Calculated properties

Within r²SCAN, Sc8CO3N3 (space group R-3m, no. 166) is found to have a volume of 12.2 Å³ per atom. Pr2Zn17 (space group P63/mmc, no. 194) was studied in r²SCAN, where its volume equals 16.0 Å³ per atom. In the lab, Pr2Zn17 (R-3m) shows a volume of 16.58 Å³/atom (diffraction). C18H14F2N2Si (space group P-1, no. 2) was studied in r2SCAN+rVV10, where its volume equals 10.0 Å³ per atom. Fe3Ni3Ga2 (space group Pmmm, no. 47) was studied in r²SCAN, where its volume equals 11.8 Å³ per atom. CuGe3P4 (space group Pmn21, no. 31) was studied in r²SCAN, where its volume equals 19.5 Å³ per atom. Within r²SCAN, Li2HP3O9 (space group P1, no. 1) is found to have a volume of 10.3 Å³ per atom. Within r²SCAN, Hf2Pd (space group I4/mmm, no. 139) is found to have a volume of 19.3 Å³ per atom. Experimentally, it has a volume of 19.48 Å³/atom (diffraction). ErCu(TeO3)2Br (space group P21/c, no. 14) was studied in r²SCAN, where its volume equals 16.7 Å³ per atom. When it is measured, the volume is 16.88 Å³/atom (293 K, diffraction). Within r²SCAN, CsPuTeO6 (space group Imma, no. 74) is found to have a volume of 17.1 Å³ per atom. Within r²SCAN, Y6C2TeSe3 (space group C2/m, no. 12) is found to have a volume of 22.5 Å³ per atom. Within r²SCAN, Ba5Sr2 (space group R-3m, no. 166) is found to have a volume of 62.7 Å³ per atom. Within r²SCAN, V2PtC (space group R-3m) is found to have a volume of 11.7 Å³ per atom. Within r²SCAN, La3Ag2Al4 (space group C2/m) is found to have a volume of 24.5 Å³ per atom. Within r²SCAN, AgPtCl2F4 (space group C2/m, no. 12) is found to have a volume of 16.3 Å³ per atom. Within r2SCAN+rVV10, Rb2Pu3Se6 (space group C2/m, no. 12) is found to have a volume of 33.8 Å³ per atom. CaRh4In8 (space group I4/mmm, no. 139) was studied in r²SCAN, where its volume equals 19.7 Å³ per atom. Within r²SCAN, La5Sn4 (space group Pnma, no. 62) is found to have a volume of 33.7 Å³ per atom. In experiments on La5Sn4 (Pnma), the volume is 32.83 Å³/atom (diffraction). NiCu (space group Fd-3m, no. 227) was studied in r²SCAN, where its volume equals 11.0 Å³ per atom. Within r²SCAN, Cs2LiMn(CN)6 (space group Fm-3m, no. 225) is found to have a volume of 18.7 Å³ per atom. As measured, it has a volume of 18.96 Å³/atom (diffraction). Within r²SCAN, Sc2HfCo5B2 (space group P4/mbm) is found to have a volume of 12.0 Å³ per atom. Ac4AuS7 (space group C2/m, no. 12) was studied in r2SCAN+rVV10, where its volume equals 27.1 Å³ per atom. Ba5Si3 (space group P4/ncc, no. 130) was studied in r²SCAN, where its volume equals 37.5 Å³ per atom. In the lab, Ba5Si3 (P4/ncc) shows a volume of 36.84 Å³/atom (298 K, diffraction). Within r²SCAN, Ta2FeAl3 (space group P63/mmc, no. 194) is found to have a volume of 14.8 Å³ per atom. Within r²SCAN, Hf3Zr2Ni2 (space group C2/m, no. 12) is found to have a volume of 19.2 Å³ per atom.